Calculated properties

According to DFT-PBE, the (001) surface of Li2CrO3 (C2/c) (4.7 Å film) has a CBM depth below vacuum of 2.7 eV.
At the PET-OMAD-S (machine-learned potential) level, InGa5As2P4 (P1) shows an E_form of -0.3 eV atom⁻¹.
According to DFT-PBEsol, the (010) surface of InGa2P3 (Imm2) (17.7 Å film) has a surface energy per unit area of 0.8 J/m^2.
At the DFT-r2SCAN level, the (110) surface of NbO (Pm-3m) (10.9 Å film) shows a work function Φ of 3.2 eV.
At the HSE06@PBE level, SnGe3Se2Te2 (010) (Cm) (t_film = 10.3 Å) shows a theoretical smallest direct gap of 0.990 eV.
At the DFT-PBE level, CoFe (11-20) (R-3m) (t_film = 5.0 Å) shows a mean density of states in a window of roughly ±0.2 eV centred on E_F of 1.127 states/eV per atom, a DOS spin polarization near E_F of -63.23 % and a highest spin magnetic moment among all atomic sites of 2.831 μB.
At the DFT-PBE level, a nanosheet of scandium sesquitelluride (Sc2Te3) shows a lattice parameter a of 4.152 Å, a mean NN distance of 2.891 Å, a vertical height h between the lowest and highest atoms of 6.900 Å and an average distance between Sc and its 6 nearest neighbours of 2.957 Å.
At the DFT-HSE06 level, a thin (110)-oriented layer of aluminium nitride (AlN) (~11 Å thick) shows a CBM depth below vacuum of 2.6 eV.
According to DFT-PBEsol, selenium at the nitrogen position in willemite-II trisilicon tetranitride (1 out of 16) (remark: doubtful: it includes the strain energy of another functional's geometry) has an energy of substitution of 6.5 eV.
According to DFT-PBEsol, nitrogen at the oxygen position (next to 1 Ge and 2 Si) in GeSiO4 (Cmmm) (+2% equibiaxial strain parallel to (001), a {001} plane of the underlying tetragonal lattice, N doping level 6.25%) has a net spin magnetisation per cell of 1 μB.
At the SevenNet-0 (machine-learned potential) level, RuCuAl4 (I422) shows an E_form of -0.4 eV atom⁻¹.
At the DFT-PBE level, WAlN2 (Cm) shows an average distance between Al and its 6 nearest neighbours of 2.081 Å.
According to DFT-PBE, neutral copper at an interstitial site in LaYNb2O8 (C2) (supercell size: 24 atoms) has a maximum host-atom displacement Δr_max of 0.199 Å.
At the GLLB-SC level, Bi3SbTe6 (Pm) shows an electron effective mass m* of 0.13 mₑ.
According to DFT-PBEsol, neutral carbon at an interstitial site in MgCu2-type BaRh2 (24-atom host supercell, Ba-rich regime) (remark: doubtful) has a defect formation energy of -1.1 eV.
According to RPBE, TaWMo (110) (Fmm2) (t_film = 6.6 Å) has a work function Φ of 3.5 eV.
At the DFT-HSE06 level, ScGaN2 (Pmmn) shows a theoretical energy band gap of 2.7 eV.
At the PW91 level, a sheet of GeTe shows a CBM depth below vacuum of 3.4 eV.
According to DFT-PBEsol, KCd4P3 (R-3m) (with -3% equibiaxial strain applied parallel to (0001)) has a lattice parameter a of 4.199 Å and a unit-cell edge length c of 35.92 Å. Measurements on unstrained KCd4P3 (R-3m) find a = 4.353, c = 35.381 Å (200 K, diffraction).
According to DFT-PBE, a sheet of InAlS2 (remark: doubtful) has a CBM depth below vacuum of 4.6 eV.
According to LAK, antimony at the silicon position (site 2 of 2) in silicon(IV) oxide (SiO2) (P21) (1 out of 12) has a net spin magnetisation per cell of 1 μB and a highest spin magnetic moment among all atomic sites of 0.228 μB.
At the DFT-r2SCAN level, Ti2CSn MAX phase (11-20) (P63/mmc) (t_film = 6.3 Å) shows a work function Φ of 3.6 eV.
At the DFT-PBEsol level, a (100) slab of platinum dibismuthide (PtBi2) (I4/mmm) (t_film = 6.8 Å) shows a work function Φ of 4.5 eV.
At the DFT-PBEsol level, MnP-type nickel monogermanide shows an E_form of -0.4 eV atom⁻¹.